compound, symmetry, expt., functional, V/N [A^3/atom]
Au1 Ga1 Ti1 Zn1, #47, -, DFT (r2SCAN), 15.6
In1 Sc1 Sn1 Zn1, #47, -, DFT (r2SCAN), 20.7
Ba2NpHfO6, C2/m, -, r2SCAN+U, 15.8
TlAsS2, P21/c, volume = 25.86 Å³/atom (diffraction), r2SCAN+rVV10, 25.8
B2 Co9 Ge4, #121, -, DFT (r2SCAN), 10.7
Hf5 Ti1, #44, -, DFT (r2SCAN), 21.3
In1 Ir8 La3, #160, -, DFT (r2SCAN), 18.6
Fe1 Ge2 Zr3, #62, -, DFT (r2SCAN), 18.6